First-principles data

monoclinic Rb2Ti4O9 (C2/m) by r2SCAN+U -> compression modulus 75 GPa
tetragonal MgCoGe (P4/nmm) by r²SCAN -> compression modulus 89 GPa
K2CuP (Cmcm) by r2SCAN+rVV10 -> compression modulus 28 GPa
HfTiO4 (P-1) by r2SCAN+U -> compression modulus 188 GPa [measured: HfTiO4 (columbite-type (alpha-PbO2), disordered cations, Pbcn): bulk modulus 147 GPa (ceramic, 300 K, high-pressure x-ray diffraction)]
orthorhombic Hf2TiN (Immm) by r²SCAN -> compression modulus 166 GPa
MgZnSn (F-43m) by r²SCAN -> compression modulus 57 GPa
orthorhombic HfIrGe (Pnma), NM calculation by r²SCAN -> compression modulus 211 GPa
hexagonal Zr5NiSb3 (P6_3/mcm) by r²SCAN -> compression modulus 124 GPa
tetragonal BaCu4VO(PO4)4 (P42_12) by r2SCAN+U+rVV10 -> compression modulus 85 GPa
cubic CsAlO2 (Fd-3m) by r²SCAN -> compression modulus 102 GPa
hexagonal Hf3Te4 (P6_3/m) by r²SCAN -> compression modulus 53 GPa
layered LiNbO2 by r²SCAN -> compression modulus 167 GPa